Relaxed structures from a DFT study of Ca on In's site in InSb (F-43m)

They can include metastable forms and reference structures, such as a clean host or a free molecule. Learned potentials proposed many of the starting structures, and made any amorphous part.

A periodic cell (CaIn63Sb64, net moment 1 μB), relaxed in r2SCAN+rVV10 with forces of up to 0.12 eV/Å left:
128
Lattice="-13.0415 0 13.0415 0 13.0415 13.0415 -13.0415 13.0415 0" pbc="T T T"
In -3.326 0.006 3.321
In -6.519 3.264 3.26
In -9.797 6.542 3.255
Sb -4.892 4.897 4.891
Sb -8.156 8.156 4.889
Sb -11.414 11.411 4.872
Sb -14.672 14.676 4.885
In -9.784 3.264 6.524
In -3.265 3.259 6.516
In -6.524 6.531 6.52
In -0.016 6.49 6.502
In -9.803 9.782 6.514
In -13.05 13.032 6.507
In -6.532 13.004 6.521
In -9.784 16.283 6.513
Sb -17.941 14.67 8.146
Sb -11.423 14.661 8.147
Sb -8.153 4.897 8.151
Sb -11.42 8.139 8.15
Sb -4.893 8.156 8.153
Sb -14.678 11.405 8.151
Sb -8.167 11.391 8.16
Sb -14.688 17.93 8.156
In -9.742 0.006 9.736
In -6.524 3.263 9.78
In -9.794 6.516 9.789
In -3.255 6.542 9.792
In -13.052 9.771 9.78
In -6.52 9.785 9.796
In -16.307 13.046 9.777
In -9.789 13.042 9.783
In -13.045 16.306 9.777
In -6.522 16.283 9.774
Sb -11.411 4.864 11.408
Sb -14.674 8.132 11.413
Sb -8.156 8.142 11.412
Sb -17.935 11.408 11.407
Sb -11.42 11.403 11.411
Sb -4.879 11.41 11.412
Sb -21.197 14.677 11.41
Sb -14.676 14.673 11.411
Sb -8.153 14.661 11.417
Sb -17.931 17.932 11.404
Sb -11.416 17.934 11.41
Sb -14.669 21.215 11.418
In -13.047 6.489 13.039
In -6.547 6.488 13.035
In -16.308 9.771 13.033
In -9.789 9.774 13.043
In -19.58 13.033 13.037
In -13.05 13.039 13.042
In -6.514 13.034 13.046
In -16.311 16.305 13.043
In -9.784 16.306 13.039
In -6.515 19.531 13.048
In -13.046 19.574 13.042
In -22.828 16.296 13.073
In -16.362 22.778 13.077
Ca -13.083 25.842 13.065
Sb -14.677 4.863 14.673
Sb -17.938 8.139 14.667
Sb -11.421 8.133 14.665
Sb -21.214 11.409 14.669
Sb -14.681 11.401 14.669
Sb -8.161 11.408 14.672
Sb -24.442 14.689 14.677
Sb -17.939 14.66 14.666
Sb -11.418 14.672 14.669
Sb -4.891 14.678 14.67
Sb -21.196 17.916 14.678
Sb -14.676 17.933 14.671
Sb -8.164 17.93 14.684
Sb -17.988 21.136 14.678
Sb -11.421 21.213 14.667
Sb -14.868 24.294 14.865
In -16.295 6.517 16.29
In -9.792 6.507 16.298
In -19.572 9.783 16.284
In -13.042 9.775 16.295
In -6.538 9.772 16.3
In -16.308 13.04 16.303
In -22.83 13.09 16.294
In -9.782 13.052 16.304
In -26.048 16.293 16.292
In -19.571 16.283 16.306
In -13.048 16.305 16.305
In -16.315 19.555 16.307
In -13.081 22.777 16.358
Sb -14.674 8.145 17.928
Sb -17.933 11.393 17.926
Sb -11.416 11.41 17.925
Sb -21.18 14.647 17.949
Sb -14.669 14.659 17.934
Sb -8.15 14.674 17.937
Sb -24.456 17.919 17.936
Sb -17.938 17.911 17.932
Sb -11.409 17.93 17.929
Sb -21.202 21.173 17.928
Sb -14.683 21.134 17.982
Sb -17.976 24.433 17.966
In -9.792 9.77 19.549
In -16.293 9.784 19.566
In -13.042 13.032 19.576
In -6.539 13.038 19.573
In -16.313 16.281 19.564
In -19.57 19.546 19.56
In -13.046 19.524 19.586
In -16.31 22.813 19.568
Sb -24.454 21.137 21.145
Sb -14.676 11.406 21.209
Sb -17.959 14.645 21.169
Sb -11.416 14.677 21.194
Sb -21.197 17.908 21.188
Sb -14.686 17.911 21.194
Sb -17.938 21.174 21.193
Sb -21.18 24.425 21.171
In -16.308 13.087 22.819
In -13.079 16.291 22.83
In -16.309 19.549 22.823
In -22.82 19.553 22.811
In -26.046 22.785 22.775
In -19.56 22.812 22.824
Sb -24.31 24.333 24.302
Sb -14.696 14.688 24.434
Sb -17.946 17.92 24.447
Sb -21.157 21.14 24.447
In -16.302 16.299 26.044
In -22.784 22.788 26.044

A periodic cell (CaIn26Sb27, net moment 1 μB), relaxed in r2SCAN+rVV10 with forces of up to 0.13 eV/Å left:
54
Lattice="9.7811 0 -9.7811 0 9.7811 -9.7811 9.7811 9.7811 0" pbc="T T T"
Sb 11.198 11.253 -18.145
Sb 14.585 14.588 -17.947
Sb 17.697 17.742 -17.647
In 12.944 9.892 -16.401
In 16.286 13.05 -16.299
In 9.79 6.487 -16.204
Sb 11.397 14.595 -14.75
Sb 11.432 8.19 -14.678
Sb 14.633 11.392 -14.711
Sb 14.666 17.921 -14.676
Sb 8.165 11.463 -14.648
Sb 17.925 14.621 -14.627
In 13.047 13.051 -13.056
In 9.835 16.276 -13.109
In 9.774 3.269 -12.989
In 6.53 6.53 -13.031
In 13.066 6.584 -13.026
In 9.781 9.793 -13.044
In 16.332 9.921 -13.011
Sb 11.698 17.751 -11.632
Sb 11.435 4.92 -11.415
Sb 8.155 8.161 -11.407
Sb 14.714 8.2 -11.403
Sb 11.415 11.423 -11.409
Sb 4.915 11.464 -11.398
Sb 14.719 14.619 -11.415
Sb 8.181 14.737 -11.379
Sb 18.01 11.423 -11.33
Ca 9.611 18.962 -9.943
In 12.931 3.185 -9.756
In 6.572 3.267 -9.781
In 3.362 6.487 -9.767
In 9.784 6.523 -9.778
In 6.52 9.794 -9.782
In 13.056 9.801 -9.771
In 9.791 13.061 -9.772
In 16.222 6.489 -9.733
Sb 11.411 8.166 -8.152
Sb 11.411 14.71 -8.152
Sb 8.149 4.919 -8.124
Sb 4.89 8.19 -8.127
Sb 8.155 11.423 -8.146
Sb 14.67 11.453 -8.149
In 9.813 3.188 -6.625
In 3.264 3.308 -6.515
In 13.03 6.517 -6.533
In 6.541 6.584 -6.492
In 9.794 9.801 -6.505
In 6.469 0.089 -6.443
Sb 4.899 4.935 -4.883
Sb 11.41 11.456 -4.888
Sb 8.164 8.201 -4.843
In 3.336 0.09 -3.312
In 6.546 3.337 -3.236

A periodic cell (CaIn26Sb27, charge +1), relaxed in HSE06:
54
Lattice="9.7811 0 -9.7811 0 9.7811 -9.7811 9.7811 9.7811 0" pbc="T T T"
In 12.887 12.904 -19.529
Sb 11.165 11.106 -18.18
Sb 14.559 14.549 -17.938
Sb 17.463 17.811 -17.461
In 9.813 12.901 -16.457
In 12.965 9.886 -16.382
In 16.273 13.051 -16.275
In 9.688 6.553 -16.125
Sb 11.405 14.548 -14.788
Sb 11.416 8.211 -14.653
Sb 14.665 11.362 -14.68
Sb 14.672 17.859 -14.672
Sb 8.179 11.536 -14.567
Sb 17.932 14.549 -14.561
In 13.067 13.05 -13.073
In 6.567 6.506 -12.991
In 13.022 6.567 -13.016
In 9.785 9.81 -13.006
In 16.367 9.894 -12.972
In 19.533 12.916 -12.891
Sb 11.882 17.809 -11.877
Sb 11.414 4.867 -11.41
Sb 8.176 8.16 -11.386
Sb 14.653 8.214 -11.411
Sb 4.999 11.539 -11.376
Sb 11.403 11.482 -11.403
Sb 14.778 14.549 -11.411
Sb 8.233 14.908 -11.33
Sb 18.159 11.127 -11.181
In 3.435 6.552 -9.866
In 6.67 3.139 -9.81
In 9.787 6.485 -9.776
In 6.56 9.81 -9.774
In 13.011 9.818 -9.778
In 9.785 13.125 -9.776
Ca 9.755 18.411 -9.806
In 16.131 6.548 -9.691
Sb 11.39 8.167 -8.171
Sb 8.163 11.48 -8.155
Sb 14.569 11.547 -8.177
Sb 11.332 14.914 -8.227
Sb 8.154 4.867 -8.146
Sb 4.915 8.209 -8.143
In 3.196 3.496 -6.58
In 12.997 6.505 -6.568
In 6.55 6.566 -6.535
In 9.783 9.815 -6.544
In 6.358 0.336 -6.36
Sb 11.39 11.54 -4.987
Sb 4.893 4.984 -4.886
Sb 8.152 8.212 -4.9
In 3.428 0.334 -3.414
In 9.878 6.545 -3.432
In 6.588 3.488 -3.193

A periodic cell (CaIn26Sb27, net moment 1 μB), relaxed in HSE06:
54
Lattice="9.7811 0 -9.7811 0 9.7811 -9.7811 9.7811 9.7811 0" pbc="T T T"
Sb 11.23 11.242 -18.113
Sb 14.58 14.591 -17.939
Sb 17.599 17.744 -17.584
In 12.974 9.888 -16.372
In 9.813 12.962 -16.409
In 16.282 13.059 -16.288
In 9.755 6.506 -16.175
Sb 11.405 14.595 -14.759
Sb 11.419 8.205 -14.669
Sb 14.655 11.396 -14.685
Sb 14.67 17.921 -14.673
Sb 8.168 11.491 -14.626
Sb 17.929 14.602 -14.595
In 13.054 13.06 -13.058
In 9.757 3.208 -12.95
In 6.539 6.532 -13.02
In 13.037 6.574 -13.027
In 9.78 9.809 -13.027
In 16.344 9.901 -12.996
Sb 11.762 17.751 -11.732
Sb 11.419 4.898 -11.415
Sb 8.164 8.168 -11.398
Sb 14.678 8.205 -11.412
Sb 4.94 11.493 -11.392
Sb 11.41 11.455 -11.406
Sb 14.749 14.6 -11.411
Sb 8.191 14.792 -11.373
Sb 18.068 11.298 -11.273
In 6.614 3.208 -9.8
In 12.931 3.179 -9.754
In 3.391 6.504 -9.801
In 9.784 6.51 -9.778
In 6.538 9.809 -9.78
In 13.034 9.81 -9.775
In 9.788 13.091 -9.774
Ca 9.718 18.802 -9.839
In 16.181 6.504 -9.738
Sb 11.401 8.171 -8.16
Sb 14.633 11.489 -8.162
Sb 11.387 14.784 -8.174
Sb 8.15 4.898 -8.139
Sb 4.899 8.204 -8.139
Sb 8.158 11.456 -8.149
In 3.242 3.375 -6.538
In 13.024 6.526 -6.54
In 6.542 6.575 -6.519
In 9.79 9.812 -6.524
In 6.434 0.173 -6.424
Sb 4.895 4.96 -4.886
Sb 8.155 8.208 -4.877
Sb 11.403 11.489 -4.924
In 9.832 6.51 -3.375
In 3.361 0.172 -3.344
In 6.554 3.385 -3.229

A periodic cell (CaIn26Sb27, charge -1), relaxed in HSE06:
54
Lattice="9.7811 0 -9.7811 0 9.7811 -9.7811 9.7811 9.7811 0" pbc="T T T"
In 16.224 16.237 -19.263
Sb 10.977 11.056 -18.376
Sb 14.52 14.503 -17.936
Sb 17.991 18.004 -17.87
In 12.821 9.881 -16.533
In 9.802 12.848 -16.514
In 9.758 6.531 -16.256
In 16.293 13.04 -16.287
In 13.039 16.269 -16.304
In 6.537 9.759 -16.241
Sb 14.546 11.385 -14.803
Sb 11.408 14.505 -14.822
Sb 11.443 8.185 -14.681
Sb 14.677 17.892 -14.665
Sb 8.168 11.448 -14.648
Sb 17.941 14.641 -14.645
In 13.062 13.04 -13.056
In 10.081 16.237 -13.113
In 9.811 3.302 -12.977
In 6.548 6.512 -13.016
In 13.134 6.645 -12.998
In 3.321 9.763 -13.026
In 9.808 9.796 -13.038
In 16.317 10.153 -13.038
In 6.585 13.129 -12.987
Sb 11.484 4.963 -11.402
Sb 8.175 8.165 -11.395
Sb 11.44 11.423 -11.384
Sb 4.924 11.45 -11.401
Sb 14.702 14.64 -11.405
Sb 14.825 8.231 -11.342
Sb 8.214 14.793 -11.347
Sb 11.474 18.009 -11.349
Sb 18.15 11.442 -11.202
In 12.837 3.065 -9.77
In 6.595 3.299 -9.76
In 3.307 6.53 -9.806
In 9.816 6.541 -9.754
In 6.532 9.795 -9.764
In 13.118 9.835 -9.729
In 9.825 13.079 -9.74
Sb 8.169 4.962 -8.088
Sb 4.889 8.184 -8.128
Sb 11.444 8.193 -8.125
Sb 8.182 11.422 -8.126
Sb 14.74 11.464 -8.091
Sb 11.449 14.724 -8.115
In 3.306 3.319 -6.482
In 9.837 9.832 -6.451
In 6.57 6.641 -6.438
Sb 4.941 4.963 -4.847
Sb 11.476 11.463 -4.831
Sb 8.226 8.226 -4.744
Ca 8.465 8.394 -1.314

A periodic cell (CaIn26Sb27, charge +1), relaxed in DD-RSH-CAM:
54
Lattice="9.7811 0 -9.7811 0 9.7811 -9.7811 9.7811 9.7811 0" pbc="T T T"
In 12.877 12.894 -19.525
Sb 11.139 11.082 -18.206
Sb 14.554 14.544 -17.942
Sb 17.463 17.819 -17.461
In 9.818 12.89 -16.467
In 12.955 9.898 -16.393
In 16.271 13.053 -16.274
In 9.686 6.556 -16.124
Sb 11.401 14.543 -14.794
Sb 11.421 8.214 -14.658
Sb 14.665 11.356 -14.68
Sb 14.671 17.867 -14.672
Sb 8.183 11.541 -14.564
Sb 17.936 14.545 -14.556
In 13.069 13.052 -13.075
In 6.564 6.508 -12.994
In 13.023 6.568 -13.017
In 9.787 9.809 -13.007
In 16.376 9.905 -12.962
In 19.529 12.906 -12.882
Sb 11.883 17.817 -11.877
Sb 11.416 4.864 -11.411
Sb 8.176 8.159 -11.386
Sb 14.657 8.217 -11.415
Sb 5.002 11.545 -11.372
Sb 11.404 11.483 -11.404
Sb 14.783 14.545 -11.407
Sb 8.238 14.92 -11.325
Sb 18.184 11.104 -11.156
In 3.436 6.555 -9.869
In 9.787 6.482 -9.776
In 6.559 9.809 -9.772
In 13.012 9.818 -9.78
In 16.461 12.91 -9.814
In 9.785 13.126 -9.776
Ca 9.754 18.38 -9.807
In 16.13 6.551 -9.689
Sb 11.39 8.166 -8.171
Sb 8.162 11.481 -8.154
Sb 14.566 11.553 -8.18
Sb 11.326 14.926 -8.232
Sb 8.153 4.864 -8.144
Sb 4.911 8.212 -8.138
In 3.19 3.503 -6.586
In 13 6.507 -6.565
In 6.55 6.567 -6.534
In 9.782 9.814 -6.543
In 6.354 0.344 -6.356
Sb 11.387 11.546 -4.99
Sb 4.893 4.981 -4.886
Sb 8.148 8.215 -4.895
In 3.432 0.342 -3.418
In 9.881 6.548 -3.433
In 6.593 3.494 -3.188

A periodic cell (CaIn26Sb27, net moment 1 μB), relaxed in DD-RSH-CAM:
54
Lattice="9.7811 0 -9.7811 0 9.7811 -9.7811 9.7811 9.7811 0" pbc="T T T"
Sb 11.21 11.225 -18.134
Sb 14.57 14.584 -17.939
Sb 17.591 17.746 -17.573
In 12.97 9.897 -16.377
In 9.813 12.956 -16.413
In 16.281 13.065 -16.288
In 9.748 6.505 -16.17
Sb 11.406 14.591 -14.768
Sb 11.417 8.207 -14.672
Sb 14.655 11.401 -14.685
Sb 14.671 17.928 -14.673
Sb 8.166 11.492 -14.623
Sb 17.927 14.595 -14.585
In 13.053 13.066 -13.059
In 6.536 6.537 -13.024
In 13.038 6.58 -13.03
In 9.778 9.811 -13.026
In 16.347 9.91 -12.991
In 9.759 3.205 -12.946
Sb 11.774 17.753 -11.738
Sb 11.422 4.901 -11.418
Sb 8.163 8.164 -11.399
Sb 14.68 8.207 -11.411
Sb 4.944 11.493 -11.394
Sb 11.411 11.456 -11.406
Sb 14.761 14.592 -11.414
Sb 8.194 14.8 -11.37
Sb 18.084 11.286 -11.257
In 6.619 3.204 -9.796
In 12.927 3.174 -9.756
In 3.397 6.502 -9.807
In 9.783 6.508 -9.778
In 6.541 9.811 -9.78
In 13.033 9.809 -9.774
In 9.787 13.094 -9.773
Ca 9.711 18.755 -9.845
In 16.179 6.506 -9.73
Sb 11.401 8.166 -8.16
Sb 14.631 11.489 -8.163
Sb 11.386 14.79 -8.175
Sb 8.147 4.901 -8.134
Sb 4.898 8.206 -8.14
Sb 8.157 11.457 -8.146
In 3.24 3.379 -6.541
In 13.028 6.532 -6.536
In 6.54 6.583 -6.516
In 9.792 9.812 -6.525
In 6.427 0.174 -6.418
Sb 4.894 4.961 -4.888
Sb 8.155 8.212 -4.875
Sb 11.403 11.489 -4.926
In 3.367 0.174 -3.351
In 9.84 6.515 -3.376
In 6.556 3.394 -3.227

A periodic cell (CaIn26Sb27, charge -1), relaxed in DD-RSH-CAM:
54
Lattice="9.7811 0 -9.7811 0 9.7811 -9.7811 9.7811 9.7811 0" pbc="T T T"
In 12.819 12.829 -19.544
In 16.227 16.241 -19.25
Sb 10.937 11.017 -18.417
Sb 14.511 14.493 -17.941
Sb 18.012 18.025 -17.883
In 12.802 9.892 -16.552
In 9.809 12.83 -16.532
In 9.756 6.536 -16.258
In 16.291 13.039 -16.286
In 13.038 16.267 -16.304
In 6.542 9.759 -16.244
Sb 14.537 11.377 -14.812
Sb 11.402 14.495 -14.831
Sb 11.448 8.188 -14.686
Sb 14.677 17.893 -14.665
Sb 8.171 11.453 -14.649
Sb 17.944 14.639 -14.644
In 13.063 13.039 -13.058
In 10.095 16.241 -13.11
In 9.809 3.297 -12.968
In 6.548 6.511 -13.015
In 13.138 6.65 -12.996
In 3.319 9.762 -13.02
In 9.809 9.796 -13.04
In 16.324 10.171 -13.032
In 6.588 13.133 -12.984
Sb 11.489 4.962 -11.401
Sb 8.176 8.166 -11.395
Sb 11.441 11.423 -11.383
Sb 4.923 11.455 -11.399
Sb 14.702 14.638 -11.402
Sb 14.839 8.234 -11.343
Sb 8.216 14.806 -11.345
Sb 11.461 18.031 -11.327
Sb 18.177 11.427 -11.175
In 6.603 3.294 -9.762
In 3.304 6.535 -9.808
In 9.817 6.538 -9.754
In 6.53 9.795 -9.763
In 13.122 9.834 -9.731
In 9.823 13.082 -9.741
Sb 8.17 4.96 -8.082
Sb 4.884 8.188 -8.123
Sb 11.444 8.194 -8.126
Sb 8.182 11.421 -8.126
Sb 14.744 11.465 -8.091
Sb 11.447 14.727 -8.116
In 3.305 3.318 -6.483
In 6.572 6.646 -6.434
In 9.835 9.83 -6.447
Sb 4.941 4.963 -4.847
Sb 11.476 11.464 -4.828
Sb 8.225 8.229 -4.73
Ca 8.461 8.392 -1.318
